First-principles data

Cu4 Ni1, (001)-oriented slab, ~11 Å thick ({311} of the parent cubic lattice), outermost Cu replaced by Al by WC → work function 4.44 eV
S2 Se2 Sn1 Ta1 [Pm, monoclinic], free-standing 2D crystal, 2L by PBE+D3(BJ) → work function 5.42 eV
Mo1 W2 [Cmmm, orthorhombic], (100)-oriented surface, t_film = 9.0 Å by DFT-PBEsol → work function 4.85 eV
WMn [Cmm2], (010) surface, 6.4 Å film by DFT-PBEsol → work function 4.87 eV
Ag1 Pd2 Sn2 [P3m1, trigonal], (11-20)-oriented surface, t_film = 8.9 Å by DFT-r2SCAN → work function 4.58 eV
TiSi2-type TiGe2, (010)-oriented surface, t_film = 10.7 Å by DFT-PBE → work function 4.64 eV
Nb, (110)-oriented surface, t_film = 14.0 Å by DFT (LDA) → work function 4.75 eV; vs measured: work function 4.63 eV ((110) face)
In2Bi [P-6m2], (11-20) surface, 13.6 Å film by DFT-PBE → work function 3.64 eV